Simulation summary

Formula; Symmetry; System; Functional; Result; experiment
tetragonal strontium vanadium oxide (Sr4V3O10); I4/mmm, No. 139; -; r²SCAN+U; "crystal density 5.31 g/cm^3; decomposition energy (negative if stable) 10 meV per atom; density of states at the Fermi level 0.13 per eV per atom"; -
MgAs2O4; P42/mbc; -; r2SCAN; cell volume per atom 14.0 Å³/atom; -
CaLa2C; P-3m1; -; PBEsol; total magnetic moment per atom 0.00 μB per atom; -
rhombohedral TlGe3SbTe5; R3m, No. 160; -; Boltzmann equation in r²SCAN+rVV10; "r2SCAN BTE coherent share of κ_lat at room temperature 29.01 %; lattice thermal conductivity anisotropy ratio κ_max/κ_min at room temperature (BTE, r2SCAN) 2.01; lowest directional κ_L at room temperature (r2SCAN, phonon BTE) 0.53 W m⁻¹ K⁻¹; average relative linewidth ⟨Γ/ω⟩ at room temperature from the r2SCAN phonon Boltzmann equation 3.83 %; direction-averaged lattice thermal conductivity κ_L at room temperature from dispersion-corrected r2SCAN 0.881 W m⁻¹ K⁻¹"; -
orthorhombic scandium hafnium nitride (Sc2HfN3); Immm, No. 71; -; r2SCAN; E_f -2.17 eV/atom; -
nickel; -; -; revTPSS; "maximum atomic magnetic moment μ_max 0.69 μ_B; saturation magnetic polarisation J_s 0.74 T; magnitude of the spin polarisation P at the Fermi energy 76 %; energy advantage of parallel spin alignment over the best alternative arrangement 63 meV per magnetic atom"; ordered moment 0.6 μB (for Ni, reduced to saturation at 0 K), saturation magnetisation 0.6083 T (fcc, 288 K, from measured specific magnetization and density)
monoclinic cadmium zinc sulfide (Cd2ZnS3); Cc, No. 9; -; AMSET without the carriers' screening of phonons (r²SCAN's bands fitted to HSE06's, with spin-orbit coupling); "hole mobility at 600 K (AMSET) 8 cm²/Vs; maximum p-type power factor at 600 K from AMSET 14.3 μW/(cm K²); thermoelectric power from AMSET for 10¹⁹ holes/cm³ at 600 K 483 μV/K; dimensionless figure of merit at 600 K, optimized over hole concentration, for an assumed phonon thermal conductivity 0.55; AMSET hole mobility along the second-best axis at 600 K 8 cm²/Vs; intrinsic hole–polar-phonon scattering rate at 600 K 235.4 per ps"; -
TaPt; P4/mmm; -; r2SCAN; incompressibility 267 GPa; -
tetragonal MnFeGa intermetallic; P4/mmm, No. 123; -; r2SCAN; "maximum atomic magnetic moment μ_max 3.65 μ_B; saturation magnetic polarisation J_s 0.99 T; magnitude of the spin polarisation P at the Fermi energy 9 %; energy advantage of parallel spin alignment over the best alternative arrangement -10 meV per magnetic atom"; -
monoclinic zinc indium sulfide (Zn5In2S8); P2, No. 3; -; DD-r²SCANH with spin-orbit coupling; theoretical electronic band gap 3.16 eV; Zn5In2S8 (hexagonal): band gap 2.84 eV
Cs2AgSbBr6 double perovskite; Fm-3m; (111) surface; r²SCAN+rVV10; E_vac − E_VBM 5.40 eV; -
sinoite (disilicon dinitride oxide); -; -; HSE06; "theoretical smallest direct band-gap energy E_g,dir 6.58 eV; crystal density 2.80 g/cm^3; decomposition energy (negative if stable) -28 meV per atom"; density 2.8 g/cm³ (theoretical (fully dense) density)
rhombohedral LiPd6In8 intermetallic; R-3, No. 148; -; r2SCAN; total magnetic moment per atom 0.00 μB per atom; -
wurtzite AlN; P63mc; -; DD-r²SCANH; difference between the lowest direct and fundamental band gaps (E_dir − E_g) in DD-r2SCANH 0.00 eV; -
triclinic iron oxide (Fe17O18); P-1, No. 2; -; r²SCAN+U; "maximum atomic magnetic moment μ_max 3.91 μ_B; saturation magnetic polarisation J_s 0.00 T; energy advantage of parallel spin alignment over the best alternative arrangement -46 meV per magnetic atom"; -
trigonal manganese cobalt silicide (Mn2Co3Si); P-3m1, No. 164; (11-20) facet; r2SCAN; vacuum work function 4.63 eV; -
rhombohedral lutetium bismuth sulfide (LuBiS3); R3c, No. 161; -; r2SCAN; theoretical electronic band gap 2.26 eV; -
γ-trimeric sulfur trioxide(120) slab; -; -; r²SCAN+rVV10; specific surface energy 0.12 J/m²; -
PbZrO4; I41/a; -; phonons at Γ and the response to a field (r²SCAN); effective energy of the polar optical phonons 38 meV; -
chalcopyrite magnesium silicon arsenide; I-42d, No. 122; -; ensemble Monte Carlo (on r²SCAN's valleys corrected by HSE06); "drop in electron drift velocity from its peak to its value at twice the peak field 18 %; maximum of the electron velocity–field curve 1.16 10⁷ cm/s; field E at which electron v_d reaches 90% of v_max 32 kV/cm; Monte Carlo electron mobility along the field 570 cm²/Vs; average energy per electron in an electric field of 100 kV/cm 0.370 eV; electron ⟨v⟩ over the first 50 nm travelled at F = 100 kV/cm 1.66 10⁷ cm/s"; -
trigonal yttrium iridium oxide (YIr2O6); P-31m, No. 162; -; HSE06; theoretical electronic band gap 0.81 eV; -
orthorhombic tantalum sulfide (Ta3S2); Aem2, No. 39; -; r2SCAN; total magnetic moment per atom 0.00 μB per atom; -
hexagonal titanium niobium germanide (Ti3Nb2Ge3); P63/mcm, No. 193; -; linear response in r²SCAN; electron-phonon coupling constant 0.43; -
tetragonal copper aluminum telluride (CuAl5Te8); P-42m, No. 111; -; r²SCAN+rVV10; "crystal density 4.80 g/cm^3; decomposition energy (negative if stable) 8 meV per atom; atomization energy per atom 3.55 eV/atom"; -
monoclinic AlCuTeSe; Cc, No. 9; -; HSE06; total magnetic moment per atom 0.00 μB per atom; -
orthorhombic barium rhodium arsenide (BaRh5As3); Cmcm, No. 63; -; phonons alone in r²SCAN, at 300 K; r2SCAN electron mean free path at room temperature 3.5 nm; -
monoclinic GeSeS; P21/c, No. 14; -; HSE06; E_f -0.36 eV/atom; -
orthorhombic Cs2AgZnS5C5N5; Pmn21, No. 31; -; r²SCAN+rVV10; "G 7 GPa; Young's modulus (Y) 18 GPa"; -
alpha-BIBO; C2, No. 5; -; HSE06; theoretical smallest direct band-gap energy E_g,dir 5.85 eV; -
hexagonal niobium nitride (Nb5N6); P63/mcm, No. 193; -; r2SCAN; minimum over directions of the phonon-limited resistivity ρ at room temperature (r2SCAN, with SOC correction if any) 142.91 uOhm cm; -
CuPt-ordered Ga0.5Al0.5As; -; -; AMSET without the carriers' screening of phonons (r²SCAN's bands fitted to HSE06's, with spin-orbit coupling); "Fröhlich scattering fraction for holes in the impurity-free crystal at 600 K 88 %; p-type power factor anisotropy at 600 K (AMSET, best-axis peak over worst-axis value at the same doping) 1.1; (S²σ)_max for hole doping along the highest-PF axis (AMSET, T = 600 K) 32.1 μW/(cm K²); p-type conductivity at p = 10¹⁹ cm⁻³ and 600 K (AMSET) 93 S/cm; hole mobility at p = 10¹⁹ cm⁻³ and 600 K (AMSET) 58 cm²/Vs"; -
monoclinic lanthanum molybdenum oxide (La5Mo2O12); C2, No. 5; -; r²SCAN+U; "r2SCAN+U BTE phonon MFP at 50% thermal conductivity accumulation at room temperature 43.9 nm; Γ_4ph/Γ_total of heat-carrying phonons at room temperature (r2SCAN+U, BTE) 4.5 %"; -